Computed values

Compound, Space group, Method, Result, measured
(010) B₂N₃Th₃ surface, Cmmm, r2SCAN+rVV10, surface energy 1.4 J/m², -
O₄TiZn₂, P4₃22, "r2SCAN, Reuss's bound at 300 K", Reuss bulk modulus at 300 K by r2SCAN 171.4 GPa, "O4TiZn2 (alloy, Fd-3m): bulk modulus = 162 GPa (synchrotron XRD in a diamond-anvil cell)"
La₂STe₂, Cmc2₁, "G0W0@r2SCAN, before the exciton", "calculated band gap by G0W0, before the exciton 2.32 eV", -
BeCd₄Te₅, I4̄, AMSET (on r2SCAN's bands), mobility of electrons in the cell 451.9 cm²/(V s); mobility of holes in the cell 50.7 cm²/(V s), -
AuGa, Pm3̄m, r²SCAN, volume 17 Å³ per atom, AuGa (Pnma): volume = 17.14 Å³/atom (diffraction)
Hf3NbCo8, R3m, r²SCAN, largest atomic moment 1.45 μB; magnetisation 0.67 T; size of the spin polarisation at Fermi level 29 %; lead of parallel spins over the best other order 11 meV per magnetic atom, -
(013) Pt₂Ti surface, Immm, r²SCAN, surface energy 2.0 J/m², -
B₂CoNb₂, P4/mbm, r²SCAN, density 7.81 g/cm³; energy above competing phases 18 meV/atom; cohesive energy 6.66 eV/atom; states at Fermi level 0.31 per eV per atom, -
SnSe3, P21/m, r2SCAN+rVV10, calculated band gap 0.0 eV, -
FeN₂Sr₂, C2/m, r²SCAN, density 4.70 g/cm³; energy above competing phases 14 meV/atom; cohesive energy 4.30 eV/atom, -
(112̄0) BiTe₃Y surface, R3m, r2SCAN+rVV10, surface energy 0.7 J/m², -
zinc-blende BeSe, F4̄3m, r2SCAN+rVV10, bulk modulus 81 GPa, "bulk modulus = 92.2 GPa (zinc blende (B3), powder, 300 K)"
CeCrN₂, Pnma, r²SCAN, shear modulus 114 GPa; Young's modulus 285 GPa, -
NbNi3, Pmmn, r²SCAN, net moment 0.0 μB per atom, -
Cu₅O₁₀V₂, P1̄, "r2SCAN+DMFT at 600 K, paramagnetic", largest instantaneous local moment along one axis by DMFT 0.94 μB; paramagnet's largest lasting local moment along one axis by DMFT 0.80 μB, -
Br₂Cl₂Pu, Cmmm, HSE06, calculated least direct gap 2.38 eV; calculated band gap with spin-orbit coupling 2.05 eV, -